Simulation summary

Experiment gives unstrained LiV2O4 (Fd-3m) a volume of 10.00 Å³/atom (295 K, diffraction). Within CHGNet 0.3.0 (machine-learned potential), LiV2O4 (space group Fd-3m) (-1.5% uniaxial strain along [001]) is found to have a V/N of 10.7 Å³/atom.

Within DFT-PBEsol, monoclinic zinc metatitanate (space group C2/m, monoclinic) is found to have a V/N of 11.5 Å³/atom.